MoTaNbC3 (space group I4mm) / DFT (LDA) / crystallographic density D_x 10.71 g cm⁻³ / ⟨d_NN⟩ 2.166 Å / a-axis length 3.093 Å / lattice constant c 13.16 Å / average distance from the Mo site to its 6 nearest neighbors 2.191 Å
MgCd2BeTe4 (space group Cm) / DFT (PBE) / calculated lowest direct band-gap energy E_dir 1.284 eV
NbCu3Se3S (space group R3m), +2% biaxial strain in the (11-20) plane / PET-MAD-S 1.6 (machine-learned potential) / ΔE vs. the undeformed cell 3.744 meV atom⁻¹ / average of the two in-plane principal stresses (tension taken as positive) 1.349 GPa
PtHf3 (space group P63/mmc) / DFT (LDA) / density of states within about 0.2 eV of the Fermi energy 1.048 states/eV per atom
Ti2NP (space group R-3m) / r2SCAN+rVV10 / density of states within about 0.2 eV of the Fermi energy 0.375 states/eV per atom / Fermi-surface average of v_F 2.885 10⁵ m/s
Sn2CSi (space group P21/m) / MACE-MPA-0 (machine-learned potential) / volume 21 Å³ per atom
ordered CdSe0.25Te0.75 (space group Cc) / PET-OMat-S (machine-learned potential) / ΔH_f -0.5 eV/atom
AlSrS2F (space group P4/mmm) / PET-MAD-S 1.6 (machine-learned potential) / volume 18 Å³ per atom
simple cubic As / rSCAN / Fermi-surface average of v_F 16.76 10⁵ m/s
AuNi3 (space group Imm2) / EAM (force field) (remark: without LO-TO splitting) / maximum zone-center phonon frequency (no LO-TO splitting) 252 1/cm
ordered WS0.5Se1.5, two-dimensional structure, +3% uniaxial strain in its plane, at right angles to a shortest lattice vector, other dimensions held / PW91 (remark: doubtful) / VBM depth below vacuum 5.2 eV
ordered Na0.6Li0.4F (space group R-3m) / DFT (PBEsol) / ΔH_f -2.8 eV/atom
ZrHf3O8 (space group Immm), on the lattice of ZrTi3O8 / DFT (r2SCAN) / ⟨d_NN⟩ 1.991 Å / average distance from the Hf site to its 6 nearest neighbors 1.997 Å
Sr3Si2As4 (space group C2/c) / PBE0@PBE / calculated lowest direct band-gap energy E_dir 2.219 eV
SnHfO4 (space group P21/m), -1% biaxial strain in the (010) plane / PET-OMat-S (machine-learned potential) / ΔE vs. the undeformed cell 1.898 meV atom⁻¹ / average of the two in-plane principal stresses (tension taken as positive) -2.578 GPa
Al2SbAs (space group Pmn21) / DFT (LDA) / volume 25 Å³ per atom
Ti2BiNaO6 (space group R3), +0.8% uniaxial strain along [0001] / PET-MAD-S 1.6 (machine-learned potential) / ΔE vs. the undeformed cell 0.362 meV atom⁻¹ / uniaxial normal stress (compression negative) 1.225 GPa
ordered GeSe0.5Te0.5 (space group Cm), +1.5% uniaxial strain along [010], other dimensions held / DFT (r2SCAN) / calculated bandgap 0.5 eV
B1 AgBr / GW (G0W0@PBE) / calculated lowest direct band-gap energy E_dir 3.648 eV [experiment: AgBr (phase not stated): smallest direct gap 4.44 eV (4.2 K, exciton peak plus binding energy, optical absorption)]
Ca2F3Cl (space group R3m), at 2 GPa / DFT (PBE) (remark: doubtful) / hole effective mass m_h* harmonically averaged over directions 1.990 m_e
SnCdO3 (space group R32), -0.8% biaxial strain in the (11-20) plane / DFT (PBEsol) / a-axis length 5.559 Å / lattice constant c 14.30 Å / crystallographic density D_x 7.206 g cm⁻³ / ⟨d_NN⟩ 2.108 Å / shortest Sn–neighbor distance in the first coordination shell 2.060 Å / longest Sn bond length in the first coordination shell 2.131 Å [experiment: unstrained SnCdO3 (perovskite type, Pnma): density 7.615 g/cm³ (X-ray cell volume)]
AlCaLiF6 (space group P312) / DFT (PBE) / volume 12 Å³ per atom [experiment: AlCaLiF6 (P-31c): volume 11.63 Å³/atom (diffraction)]
ordered InP0.625As0.375 (space group Pm) / SevenNet-0+D3(BJ) (machine-learned potential) / ΔH_f -0.2 eV/atom
VBiPb2O6 (space group P4/mmm), at 12 GPa / SevenNet-0 (machine-learned potential) (remark: not the ground state) / volume 13 Å³ per atom [experiment: VBiPb2O6 (Pc) at ambient pressure: volume 16.36 Å³/atom (diffraction)]